DFT results

Calculations on hexagonal strontium gallium nitride (Sr<sub>3</sub>GaN<sub>3</sub>) (No. 176) (temperature: 300) with derived from AMSET without the carriers' screening of phonons (r²SCAN's bands fitted to HSE06's, with spin-orbit coupling), and from the phonons' Boltzmann equation (r²SCAN) yield a peak figure of merit with holes at 900 K for the lattice scaled from 300 K of 0.297.
With r2SCAN meta-GGA, we obtain for tetragonal zirconium manganese boride (Zr<sub>2</sub>MnB<sub>2</sub>) (No. 127) a bulk modulus of 91 GPa.
With isotropic Eliashberg theory in r²SCAN, we obtain for rock-salt LaO (Fm-3m) a superconducting temperature by isotropic Eliashberg theory in r2SCAN of 12.5 K.
Calculations on orthorhombic Ba-Ag-In compound Ba<sub>2</sub>Ag<sub>3</sub>In<sub>2</sub> (No. 63) with r2SCAN meta-GGA yield a phonon-limited resistivity at 300 K along the best direction in r2SCAN of 44.60 μΩ cm, a ratio of the highest to the lowest resistivity by direction in r2SCAN of 1.39, a phonon-limited resistivity at 77 K by Ziman's formula in r2SCAN of 11.92 μΩ cm, a rise of the phonon-limited resistivity with temperature at 300 K in r2SCAN of 0.340 % per K, a Drude lifetime of the electrons at 300 K in r2SCAN of 8.9 fs and a plasma energy in r2SCAN of 3.21 eV.
Calculations on orthorhombic strontium zinc oxide (SrZn<sub>2</sub>O<sub>3</sub>) (No. 19) with r2SCAN meta-GGA yield a formation energy of -1.95 eV/atom.
Calculations on orthorhombic Ag<sub>3</sub>SiS<sub>4</sub> (No. 31) with r2SCAN meta-GGA yield a calculated band gap of 0.00 eV.
With r²SCAN, with independent particles, we obtain for monoclinic Bi<sub>5</sub>Se<sub>5</sub>S<sub>2</sub> (No. 12) a film's extinction coefficient k at 193 nm of 1.63, a film's refractive index n at 193 nm of 0.94 and a thickness for an optical density of 3 at 193 nm of 70 nm.
With r²SCAN+rVV10, we obtain for orthorhombic magnesium palladium silicide (MgPd<sub>2</sub>Si) (No. 63) a magnetic moment of 0.00 μB/atom.
With r2SCAN meta-GGA, we obtain for tetragonal platinum germanide (Pt<sub>2</sub>Ge) (No. 139) a bulk modulus of 198 GPa.
Calculations on orthorhombic rubidium thallium titanium oxide (RbTlTiO<sub>3</sub>) (No. 62) with r²SCAN+rVV10 yield a bulk modulus of 30 GPa.
With r2SCAN meta-GGA, we obtain for orthorhombic titanium aluminum silicide (Ti<sub>2</sub>AlSi<sub>3</sub>) (No. 38) a bulk modulus of 133 GPa.
Calculations on tetragonal Ca-Sc-Pd compound Ca<sub>3</sub>ScPd<sub>4</sub> (No. 123) with r2SCAN meta-GGA yield a phonon-limited resistivity at 300 K along the best direction in r2SCAN, with any correction for spin-orbit coupling of 10.19 μΩ cm.
With r²SCAN, quasi-harmonic to first order, we obtain for SrTa2O6 (Pnma) a mean linear thermal expansion at 300 K by r2SCAN of 7.1 10⁻⁶/K, a mean linear thermal expansion from 300 to 1000 K by r2SCAN of 8.3 10⁻⁶/K, a mean Grüneisen parameter at 300 K by r2SCAN of 1.19 and a thermal pressure coefficient at 300 K by r2SCAN of 2.85 MPa/K.
With r²SCAN, from the optical spectrum, we obtain for trigonal titanium aluminum carbide (Ti<sub>6</sub>Al<sub>2</sub>C) (No. 164) a plasma energy of the free electrons of 1.93 eV.
Calculations on tetragonal Tm-Cd-In compound Tm<sub>2</sub>CdIn<sub>5</sub> (No. 123) (spin-orbit: if heavy) with r2SCAN meta-GGA yield a phonon-limited resistivity at 300 K along the best direction in r2SCAN, with any correction for spin-orbit coupling of 12.67 μΩ cm, a ratio of the highest to the lowest resistivity by direction in r2SCAN, with any correction for spin-orbit coupling of 1.09, a phonon-limited resistivity at 77 K by Ziman's formula in r2SCAN, with any correction for spin-orbit coupling of 2.66 μΩ cm, a rise of the phonon-limited resistivity with temperature at 300 K in r2SCAN, with any correction for spin-orbit coupling of 0.345 % per K, a Drude lifetime of the electrons at 300 K in r2SCAN, with any correction for spin-orbit coupling of 11.3 fs and a plasma energy in r2SCAN, with any correction for spin-orbit coupling of 5.77 eV.
With r²SCAN with independent particles and HSE06's gap, we obtain for takedaite (calcium orthoborate) (gap: HSE06, wavelength: 589, thickness: 500) a spread of the onset of absorption between polarisations of 0.27 eV, an absorption coefficient at 589 nm of 0.00 per μm, a limiting solar efficiency of a film 500 nm thick of 0.0 %, an electronic permittivity by independent particles of 2.93 and a Abbe number of 63.9.
Calculations on rhombohedral VSb<sub>6</sub>O<sub>12</sub> (No. 148) with r²SCAN, with independent particles yield a film's extinction coefficient k at 365 nm of 0.56 and a film's refractive index n at 365 nm of 2.54.
With r2SCAN meta-GGA, we obtain for cubic Li-Pd-In compound LiPd<sub>3</sub>In<sub>4</sub> (No. 229) a bulk modulus of 106 GPa.
Calculations on Cs3YF6 (I4/mmm) with rev-vdW-DF2 yield a formation energy of -3.37 eV/atom.
With r2SCAN meta-GGA, we obtain for BaZnB2O5 (C2) a bulk modulus of 61 GPa.
With at 0 K, the Pockels tensor, we obtain for orthorhombic strontium tin oxide (SrSnO<sub>2</sub>) (No. 59) a largest clamped Pockels coefficient r of 0.00 pm/V, a clamped n³r over the permittivity along the field in the best direction of 0.00 pm/V and a largest clamped n³r of 0.00 pm/V.
Calculations on orthorhombic Pd-Ag compound Pd<sub>3</sub>Ag<sub>5</sub> (No. 65) (pH: 7) with a Pourbaix diagram (r²SCAN+rVV10, with tabulated energies of ions and oxides) yield a driving force to decompose in water at pH 7 and 1.23 V of 0.51 eV per atom, a share of its atoms other than O and H that dissolve or leave as gas at pH 7 and 1.23 V of 62 % and a volume of the solids with oxygen that it turns into at pH 7 and 1.23 V, over its own of 0.6.
With r2SCAN meta-GGA, we obtain for monoclinic La-Mg-Ga compound LaMg<sub>3</sub>Ga<sub>2</sub> (No. 12) a density of 4.24 g/cm³, an energy above competing phases of 25 meV/atom, a cohesive energy of 2.87 eV/atom and a states at Fermi level of 0.33 per eV per atom.
With r2SCAN meta-GGA, we obtain for orthorhombic ruthenium aluminum silicide (Ru<sub>3</sub>Al<sub>2</sub>Si) (No. 71) a density of 8.30 g/cm³, an energy above competing phases of -2 meV/atom, a cohesive energy of 5.88 eV/atom and a states at Fermi level of 0.56 per eV per atom.
With r2SCAN meta-GGA, we obtain for the (11-20) surface of Y6CoBi2 (P-62m) (no spin) a surface energy of 0.86 J/m2.
With r2SCAN meta-GGA, we obtain for Ca3AlAs3 (Pnma) a volume of 24.5 Å³/atom.
With HSE06 hybrid DFT, we obtain for Cu2GaAlS4 (I-4) (temperature: 300) a lattice thermal conductivity along c at 300 K by the Boltzmann equation in HSE06 of 7.09 W/(m K).
Calculations on Ag2BeSiTe4 (I-42m) with HSE06 hybrid DFT yield a calculated band gap of 0.84 eV.
Calculations on rhombohedral Ga<sub>2</sub>MgSe<sub>2</sub>S<sub>2</sub> (No. 166) with a learned potential, harmonic, on a structure that the potential relaxed and DFT didn't yield a lowest optical phonon at Γ (negative if imaginary) by a learned potential of 38 cm⁻¹, a highest phonon at Γ without the LO shift by a learned potential of 469 cm⁻¹, a lowest phonon among the waves that double the cell (negative if imaginary) by a learned potential of 17 cm⁻¹, a most imaginary phonon (negative, or 0 if there is none) by a learned potential of 0 cm⁻¹, a top of the phonon spectrum by a learned potential of 475 cm⁻¹ and a mean phonon frequency by a learned potential of 205 cm⁻¹.
With r2SCAN meta-GGA, we obtain for monoclinic palladium telluride (Pd<sub>5</sub>Te<sub>7</sub>) (No. 12) a width of the hyperbolic range of photon energy of 0.00 eV, a chroma C* of 4, a lightness L* of 86, a redness a* of 0.00, a yellowness b* of 4 and a least plasma energy over polarisations of 2.84 eV.
With r²SCAN's bands fitted to HSE06's (with spin-orbit coupling), we obtain for chalcopyrite copper gallium diselenide a band gap of the bands used, in HSE06 with spin-orbit coupling of 1.30 eV.
Calculations on C14 Ir<sub>2</sub>Mg with Eliashberg theory (on r²SCAN's linear response, with PBEsol's spin-orbit correction) yield a coherence length without defects in r2SCAN, with any correction for spin-orbit coupling of 134 nm, a product of λ and the phonons' mean square energy in r2SCAN, with any correction for spin-orbit coupling of 137 meV² and a logarithmic mean energy of the phonons that couple in r2SCAN, with any correction for spin-orbit coupling of 12.2 meV.